r2SCAN+rVV10 with HSE06 band edges gives the MgF$_2$ (100)/Ge$_2$ON$_2$ (110) interface a valence band offset (MgF$_2$ relative to Ge$_2$ON$_2$) of -4.03 eV and a conduction band offset (MgF$_2$ relative to Ge$_2$ON$_2$) of 1.14 eV.

r2SCAN+rVV10 with HSE06 band edges predicts that a film of Pt (111) on cubic CuI (110) (remark: this method failed a lab check: a barrier's change between two metals on one substrate) has a Schottky barrier height for electrons of 1.68 eV and a Schottky barrier height for holes of 0.871 eV.

r2SCAN gives HfRuRh2In2 (P4mm) a bulk modulus K of 183 GPa.

r2SCAN+rVV10 gives P4/mbm KAlF4(001) on Pnna GeAsSe(001) an interfacial work of separation of 0.157 J/m², a smallest cross-interface atomic separation of 3.46 Å and an interfacial dipole energy of -0.264 eV.

HSE06 with spin–orbit coupling gives Zn$_x$Cd$_{1-x}$Se (x = 0.625)/Cd$_{0.25}$Mg$_{0.75}$S$_{0.375}$Se$_{0.625}$ (substrate: Zn$_{0.625}$Cd$_{0.375}$Se(001)) a conduction band offset (Cd$_{0.25}$Mg$_{0.75}$S$_{0.375}$Se$_{0.625}$ relative to Zn$_{0.625}$Cd$_{0.375}$Se) of 0.440 eV, a valence band offset (Zn$_{0.625}$Cd$_{0.375}$Se relative to Cd$_{0.25}$Mg$_{0.75}$S$_{0.375}$Se$_{0.625}$) of 0.768 eV, a calculated band gap E$_g$ of Zn$_{0.625}$Cd$_{0.375}$Se of 1.85 eV and a calculated band gap E$_g$ of Cd$_{0.25}$Mg$_{0.75}$S$_{0.375}$Se$_{0.625}$ of 3.06 eV.

r2SCAN+rVV10 with HSE06 band edges predicts that a bilayer with PtSeS on top of MoSe$_2$ (remark: this method failed a lab check: barrier for holes) has a valence band offset (MoSe$_2$ relative to PtSeS) of 0.983 eV.

HSE06 with spin–orbit coupling predicts that Al$_x$Ga$_{1-x}$N (x = 0.625)/GaN (substrate: GaN(0001)) has a conduction band offset (GaN relative to Al$_{0.625}$Ga$_{0.375}$N) of -0.726 eV, a calculated band gap E$_g$ of Al$_{0.625}$Ga$_{0.375}$N of 4.31 eV and a calculated band gap E$_g$ of GaN of 3.22 eV.

r2SCAN gives a (30$\bar{3}$1)-oriented Y$_3$Ni$_2$IrAl$_3$ surface (P$\bar{6}$2m, hexagonal) (no spin) an E$_{surf}$ of 1.53 J/m².

r2SCAN predicts that CsSc$_4$Zr$_8$N$_{15}$ (C2/m, monoclinic) has a V/N of 15.2 Å³/atom.

r2SCAN predicts that Ti3Si2 (P4/mbm) has a volumetric mass density of 4.38 g/cm³, an energy relative to competing phases of 13 meV atom⁻¹, a cohesive energy per atom of 5.47 eV atom⁻¹ and a DOS(E$_F$) of 0.75 per eV per atom.

r2SCAN gives VW4B3 (I4/mcm) a formation energy of -0.47 eV atom⁻¹.

r2SCAN gives quartz (SiO$_2$) (P3$_2$21, trigonal) a V/N of 12.6 Å³/atom. As measured, it has a volume of 12.55 Å³/atom (diffraction).